With DFT-PBEsol, we obtain for tetragonal Zr2Ru (space group I4/mmm, No. 139) a c13 of 99.17 GPa, a c33 of 217.0 GPa, a c44 of 66.48 GPa, a direction-averaged Drude plasma frequency of 4.668 eV, an in-plane Drude plasma frequency of 5.241 eV and a ħω_p,c of 3.231 eV.
With DD-r2SCANH+SOC, we obtain for cubic ordered Mg0.75Hg0.25S (space group P-43m, No. 215) (biaxially strained by +3% in the (110) plane) a calculated electronic band gap of 3.35 eV.
Calculations on body-centered cubic molybdenum (uniaxial strain ε = +3% along [001]) with DFT-PBEsol yield a ρ(300 K) of 5.9 micro-ohm cm. As measured, unstrained Mo (bcc, Im-3m) has a resistivity of 5 μΩ cm (298 K).
With AM05, we obtain for hexagonal MgAuAs (space group P63mc, No. 186) an average volume per atom of 19.1 Å^3/atom.
Calculations on WC-type niobium(III) nitride with DFT-r2SCAN yield a mean density of states in a window of roughly ±0.4 eV centred on EF of 0.124 states/eV per atom.
With DFT-PBEsol, we obtain for hcp elemental magnesium a ρ(300 K) of 3.8 micro-ohm cm. Measurements on it find a resistivity of 4.5 μΩ cm (HCP, 298 K).
Calculations on NiAs-type titanium monosulphide with SevenNet-0 (machine-learned potential) yield an average volume per atom of 14.9 Å^3/atom. Measurements on it find a volume of 15.18 Å³/atom (diffraction).
Calculations on tetragonal Li2ScGaTe4 (space group I-4, No. 82) with DD-PBE0 yield a calculated electronic band gap of 2.41 eV.
With HSEsol, we obtain for tetragonal hafnium diantimonide (space group I4/mcm, No. 140) a lowest optical phonon frequency at Γ (imaginary shown as negative) of 54.88 cm⁻¹.
Calculations on triclinic W8NbMo (space group P-1, No. 2) with DFT-PBEsol yield an average volume per atom of 15.8 Å^3/atom.
With TM, we obtain for hexagonal SrPdSb (space group P-6m2, No. 187) an average volume per atom of 26.3 Å^3/atom.
With DFT-PBEsol, we obtain for triclinic Sc4La3BiO12 (space group P1, No. 1) (biaxially strained by -1% in the (001) plane) a lowest optical phonon frequency at Γ (imaginary shown as negative) of 24.06 cm⁻¹, a relative permittivity εr (electronic contribution, averaged over directions) of 5.402 and an isotropically averaged refractive index n(λ → ∞) of 2.324.
Calculations on Zr2S3Se (space group Pm) with rVV10 yield a lowest optical phonon frequency at Γ (imaginary shown as negative) of 64.03 cm⁻¹.
Calculations on hexagonal CoGeN2 (space group P63/mmc, No. 194) with DFT-PBEsol yield an average volume per atom of 10.0 Å^3/atom.
With PBEsol+D3(BJ), we obtain for monoclinic Al4N3P (space group Cm, No. 8) (remark: doubtful: the gap is so narrow that the bands may be inverted) a conduction-band effective mass of 0.26 mₑ.
Calculations on SnCaF4 (space group P4/mmm) with DFT-HSE06 yield a calculated lowest direct band-gap energy E_dir of 5.066 eV.